Calculations on Mg$_{2}$HgZnS$_{4}$ [I$\bar{4}$2m] (+2.25% shear strain between [100] and [001]) with r2SCANh yield a calculated smallest valence-to-conduction band gap at the same k-point of 2.758 eV.
With RS-DDH, we obtain for oxygen [C2/m] (at 3 GPa) a calculated smallest valence-to-conduction band gap at the same k-point of 2.295 eV.
Experimentally, SrZnO2 (Pnma) has a band gap of 3.95 eV (nanostructure, optical absorption edge). With GGA-PBEsol, we obtain for strontium zinc oxide [R$\bar{3}$m] a calculated smallest valence-to-conduction band gap at the same k-point of 2.951 eV.
With r2SCAN+D3(BJ), we obtain for C4H5N3S [P-1] a calculated smallest valence-to-conduction band gap at the same k-point of 4.045 eV.